Calculated properties

| Formula | Space group | experiment | Theory | Shear elastic modulus [GPa] | Modulus of elasticity in tension [GPa] | Poisson's coefficient ν | ρ [g/cm^3] | Bulk modulus [GPa] | Elastic anisotropy index Aᵁ |
|---|---|---|---|---|---|---|---|---|---|
| tetragonal AgPd₅S | No. 123 | - | r2SCAN | 40.6 | 112 | 0.38 | 10.3 | 155 | 1.1 |
| monoclinic InBeKCl₄ | No. 11 | - | r²SCAN+rVV10 | 7.8 | 20.5 | 0.31 | 2.84 | 17.3 | 1.8 |
| tetragonal IrCoTi₂ | No. 123 | - | r2SCAN | 101 | 260 | 0.29 | 10.2 | 204 | 0.04 |
| cubic AuMgSb | No. 216 | - | r2SCAN | 28.4 | 76.0 | 0.34 | 8.38 | 79.4 | 0.80 |
| orthorhombic C₄H₆FeO₆ | No. 19 | - | r²SCAN+U+rVV10 | 14.8 | 39.0 | 0.32 | 2.22 | 35.2 | 0.69 |
| cubic ZnPtCoZr | No. 216 | - | r2SCAN | 55.1 | 149 | 0.35 | 11.1 | 165 | 0.96 |
| monoclinic C₄H₁₄CoN₂O₆P₂ | No. 15 | - | r²SCAN+rVV10 | 6.4 | 17.6 | 0.37 | 1.92 | 21.0 | 6.1 |
| triclinic CdC₁₂N₂H₁₀Br₂ | No. 2 | - | r²SCAN+rVV10 | 9.2 | 24.1 | 0.31 | 2.47 | 15.9 | 9.0 |
| rhombohedral KBBF | No. 155 | density = 2.4 g/cm³ (single crystal), bulk modulus = 32 GPa (synchrotron powder XRD to 9.7 GPa) | r2SCAN | 40.7 | 97.5 | 0.20 | 2.44 | 27.8 | 6.3 |
| hexagonal Zn₃PtIrRhY₃ | No. 174 | - | r2SCAN | 34.8 | 94.6 | 0.36 | 9.22 | 113 | 0.70 |
| cubic ordered Hg₀.₂₅Cd₀.₇₅Se | No. 215 | - | r²SCAN+rVV10 | 14.0 | 38.5 | 0.38 | 6.21 | 53.7 | 1.4 |
| cubic NbHf₃N | No. 221 | - | r2SCAN | 94.3 | 239 | 0.27 | 12.1 | 170 | 0.26 |
| FePd3Al4 | P4/mmm | - | r2SCAN | 72.1 | 188 | 0.30 | 7.34 | 158 | 1.0 |
| cubic Be₂₂Re | No. 227 | density = 3.304 g/cm³ (X-ray density), bulk modulus = 155 GPa (cubic ZrZn22 type, powder, 300 K, high-pressure synchrotron x-ray diffraction) | r2SCAN | 163 | 353 | 0.08 | 3.37 | 141 | 0.01 |
| tetragonal FeMgP | No. 129 | - | r2SCAN | 67.5 | 167 | 0.24 | 4.16 | 105 | 0.06 |
| orthorhombic Al₃InLa | No. 74 | - | r2SCAN | 41.7 | 104 | 0.24 | 5.00 | 66.7 | 0.21 |
| monoclinic FeCu₂F₆ | No. 14 | - | r²SCAN+U | 24.4 | 63.5 | 0.30 | 4.46 | 45.1 | 1.2 |
| orthorhombic BaTeS₃ | No. 33 | - | r²SCAN+rVV10 | 14.7 | 37.8 | 0.29 | 4.21 | 29.0 | 0.92 |
| tetragonal CoLaCaO₄ | No. 107 | - | r²SCAN+U | 96.2 | 243 | 0.26 | 5.91 | 171 | 0.20 |
| tetragonal WCe₂C₂ | No. 136 | - | r2SCAN | 68.4 | 173 | 0.26 | 9.65 | 122 | 0.18 |
| tetragonal Pd₅YAs | No. 123 | - | r2SCAN | 49.1 | 132 | 0.35 | 9.77 | 145 | 0.18 |
| Ni2PdO4 | Cmmm | - | r²SCAN+U | 73.3 | 188 | 0.28 | 6.40 | 141 | 0.22 |
| cubic perovskite CsYbF3 | Pm-3m | - | r2SCAN | 27.5 | 70.7 | 0.28 | 6.23 | 54.6 | 1.0 |
| tetragonal InCo₅Sc₂B₂ | No. 127 | - | r2SCAN | 105 | 261 | 0.24 | 7.32 | 170 | 0.03 |
| Ba3SrS4 | P4/mmm | - | r²SCAN+rVV10 | 28.1 | 70.5 | 0.26 | 4.15 | 48.0 | 0.89 |
| tetragonal Pd₅CrSe | No. 123 | - | r2SCAN | 46.0 | 125 | 0.36 | 9.88 | 148 | 0.54 |
| tetragonal Al₈Cr₄Dy | No. 139 | - | r2SCAN | 86.5 | 201 | 0.16 | 4.63 | 97.9 | 0.07 |
| monoclinic VMnF₄ | No. 14 | - | r²SCAN+U | 30.3 | 82.5 | 0.36 | 3.92 | 97.8 | 3.5 |
| orthorhombic CrCuNa₂F₇ | No. 62 | - | r²SCAN+U | 30.0 | 75.3 | 0.26 | 3.58 | 51.6 | 0.23 |
| cubic AlW₆Si | No. 200 | - | r2SCAN | 158 | 400 | 0.26 | 15.9 | 283 | 0.29 |
| triclinic Nb₆Ba₁₁S₂₈ | No. 1 | - | r²SCAN+rVV10 | 18.3 | 48.2 | 0.32 | 4.30 | 43.5 | 0.86 |
| tetragonal Ir₄TaCa₂Si₃ | No. 115 | - | r2SCAN | 61.9 | 165 | 0.33 | 10.6 | 161 | 0.67 |